Computed values

YTlBr4 (yttrium thallium bromide) in Cmmm by PET-OMAD-S (machine-learned potential) -> ΔEf -1.6 eV atom⁻¹
HfZrTi2Si8 (hafnium zirconium titanium silicide) in Amm2, biaxially strained by -1% in the (001) plane by DFT (r2SCAN) -> DOS near EF (about ±0.4 eV) 0.236 states/eV per atom, E(ε) − E(0) 3.234 meV/atom, average in-plane stress (tensile positive) -3.356 GPa
W2MoNbS8 (tungsten molybdenum niobium sulfide) in P3m1 by PBE+D3(BJ) (remark: doubtful) -> DOS near EF (about ±0.4 eV) 0.187 states/eV per atom
Ag2S (silver sulfide) in Cmcm, input structure: Cmcm, No. 63 by DFT (PBEsol) -> average volume per atom 19 Å3/atom [measured: Ag2S (P21/c): volume 18.90 Å³/atom (diffraction)]